Simulation summary

When Al₆In₂AsPSb₆ (space group Cm, no. 8) is calculated with PET-OMat-S (machine-learned potential), the atomic volume is 29.5 Å³ per atom. When MnCo2Pt5 (space group Cmmm) is calculated with SevenNet-0 (machine-learned potential), the atomic volume is 14.5 Å³ per atom. In experiments on C6H11NO5 (P1), the volume is 8.15 Å³/atom (150 K, diffraction). When C₆H₁₁NO₅ (space group P1, no. 1) is calculated with PET-OMat-S+D3(BJ) (machine-learned potential), the atomic volume is 8.1 Å³ per atom. We ran r2SCAN meta-GGA on CoZrLiSi (space group F-43m, no. 216) and found that its atomic volume is 13.1 Å³ per atom.